{"compound": "ZnO (zinc monoxide)", "space_group": "P6₃/m", "method": "DFT-PBEsol", "calculated Eg^dir [eV]": 0.985, "experiment": "ZnO (hexagonal, P63mc): band gap 3.3 eV"}
{"compound": "Zr2B", "space_group": "R-3m", "method": "DFT-HSE06", "remark": "without LO-TO splitting", "highest phonon wavenumber at q = 0 (without LO–TO splitting) [cm-1]": 759}
{"compound": "CuInLa₂Si₂", "space_group": "P6̄m2", "method": "DFT (LDA)", "density of states within about 0.2 eV of the Fermi energy [states/eV per atom]": 0.680}
{"compound": "ordered Cd₀.₆Zn₀.₄Te", "space_group": "R3m", "system": "uniaxial [112̄0] strain of +3%, laterally clamped", "method": "HSEsol", "calculated band gap Eg [eV]": 1.5, "experiment": "Cd0.6Zn0.4Te (alloy, F-43m): band gap 1.84 eV (film, 4.5 K, exciton photoluminescence plus binding energy)"}